Computed values

ordered Co<sub>2</sub>Ge<sub>0.25</sub>Si<sub>0.75</sub> (Imm2), under an applied pressure of 4 GPa by GGA-PBEsol → average volume per atom 10.3 Å3/atom
ordered Al<sub>0.5</sub>In<sub>0.5</sub>N (Cm) by GGA-PBEsol → conduction-band effective mass 0.16 m₀
Ga2AlN3 (Cm), -3% biaxial strain in the (100) plane by PET-OMAD-S (machine-learned potential) → average volume per atom 10.7 Å3/atom
FePtGe<sub>2</sub> (P2<sub>1</sub>), -1.2% biaxial strain parallel to (001) by GGA-PBE → average volume per atom 14.9 Å3/atom
ZrGe (Fm-3m) by SevenNet-0 (machine-learned potential) → compression modulus 107 GPa
CaMg<sub>2</sub>Sb<sub>2</sub> (P-3m1) by GGA-PBE → theoretical E<sub>g</sub> 0.80 eV
Cs<sub>2</sub>PbCdCl<sub>6</sub> (P4/mmm) by GGA-PBE → conduction-band effective mass 0.38 m₀
zinc-blende InP (F-43m), +2.4% biaxial strain in the (001) plane, other dimensions held by GFN1-xTB (tight binding) → energy relative to the unstrained structure 13.20 meV/atom, mean in-plane normal stress in the tension-positive convention 3.132 GPa
wurtzite GaSb by MS2 → theoretical E<sub>g</sub> 0.31 eV [measured: GaSb (P63mc): band gap 0.84 eV (nanostructure, monochromated valence EELS onset)]
ordered WS<sub>1.5</sub>Se<sub>0.5</sub> (P-3m1), ordering with P-3m1 symmetry, 5% of pairs unlike by DFT-LDA (remark: doubtful: it includes the strain energy of another functional's geometry) → ΔH<sub>f</sub> -0.91 eV per atom
Ni<sub>3</sub>Cu<sub>3</sub>Sn<sub>2</sub> (Pmm2), +0.5% uniaxial strain parallel to [001] by GGA-PBEsol → average volume per atom 13.1 Å3/atom
Tl<sub>2</sub>O, 2D sheet, in-plane ε<sub>xx</sub> = ε<sub>yy</sub> = +1.5% by HSE06@PBE → theoretical lowest direct bandgap 1.584 eV
LaYAl<sub>2</sub>S<sub>6</sub> (R32), +2.4% biaxial strain parallel to (0001) by GGA-PBEsol → (0001) out-of-plane strain -2.299 %
Na<sub>2</sub>SiO<sub>3</sub> (Cmc2<sub>1</sub>), +1% biaxial strain parallel to (010) by GGA-PBEsol → lowest zone-centre optic mode frequency (negative when imaginary) 135.9 cm⁻¹, ε<sub>∞</sub> (isotropic average) 2.451, directionally averaged long-wavelength refractive index 1.566 [measured: unstrained Na2SiO3 (Cmc21): refractive index 1.52 (298 K, solid)]
ordered Ga<sub>0.8</sub>Al<sub>0.2</sub>N (R-3m) by SevenNet-l3i5 (machine-learned potential) → ΔH<sub>f</sub> -0.24 eV per atom
MgCdZn<sub>2</sub>S<sub>4</sub> (P3m1) by GLLB-SC → orientationally averaged effective hole mass (harmonic average) 0.621 m₀